Calculated properties

When Ba₂Au (R-3m, #166) is calculated with DFT-r2SCAN, the volume is 50 Å³ per atom. We ran DFT-r2SCAN on Fe5Rh2Ga (I-4m2) and found that its volume is 13 Å³ per atom. When BaFeO2 (I4/mmm) is calculated with r2SCAN+U, the volume is 16 Å³ per atom. We ran r2SCAN+rVV10 on YFeI (P-3m1, #164) and found that its volume is 26 Å³ per atom. We ran r2SCAN+rVV10 on CoAuSe₂Br₄ (P2₁, #4) and found that its volume is 25 Å³ per atom. When tetragonal spinel LiMn₂O₄ is calculated with r2SCAN+U, the volume is 10 Å³ per atom. As measured, LiMn2O4 (Fd-3m) has a volume of 10.01 Å³/atom (295 K, diffraction). When MgNiGa (Imma, #74) is calculated with DFT-r2SCAN, the volume is 14 Å³ per atom. When HoAu₃ (Pmmn, #59) is calculated with DFT-PBE, the volume is 20 Å³ per atom. Measurements on it find a volume of 19.13 Å³/atom (diffraction). We ran DFT-r2SCAN on RbNbWO₆ (P3, #143) and found that its volume is 17 Å³ per atom. We ran DFT-HSE06 on LiSiON (R3m, #160) and found that its volume is 9 Å³ per atom. When Ba2LuBiO6 (Fm-3m) is calculated with r2SCAN+rVV10, the volume is 15 Å³ per atom. When ScWO₄ (C2/m, #12) is calculated with DFT-r2SCAN, the volume is 12 Å³ per atom. We ran r2SCAN+rVV10 on YbCN₂ (R-3m, #166) and found that its volume is 14 Å³ per atom. We ran r2SCANh on anatase HfO2 (I41/amd) and found that its volume is 14 Å³ per atom. As measured, HfO2 (P21/c) has a volume of 11.53 Å³/atom (diffraction). We ran r2SCAN+U on BaMn₂AcO₆ (Fm-3m, #225) and found that its volume is 12 Å³ per atom. We ran r2SCAN+rVV10 on LiFeScS3 (Cmc21) and found that its volume is 19 Å³ per atom. When ordered Mg₀.₅Zn₀.₅BeSe₂ (Pm, #6) is calculated with r2SCANh, the volume is 21 Å³ per atom. We ran r2SCAN+rVV10 on Tl₃SbSe₃ (P2₁3, #198) and found that its volume is 30 Å³ per atom. When MnF₄ (I4/mmm, #139) is calculated with r2SCAN+U, the volume is 12 Å³ per atom. We ran DFT-r2SCAN on CaNi₃P₆ (Pmma, #51) and found that its volume is 16 Å³ per atom. We ran DFT-r2SCAN on PaZrAs₂ (P4/nmm, #129) and found that its volume is 22 Å³ per atom. When NaCa3RuO6 (R-3c) is calculated with DFT-r2SCAN, the volume is 12 Å³ per atom. We ran DFT-r2SCAN on Ni₄SiP₃ (Pm, #6) (nonmagnetic calculation) and found that its volume is 12 Å³ per atom. When CsGaH₂ (Cmcm, #63) is calculated with DFT-r2SCAN, the volume is 23 Å³ per atom.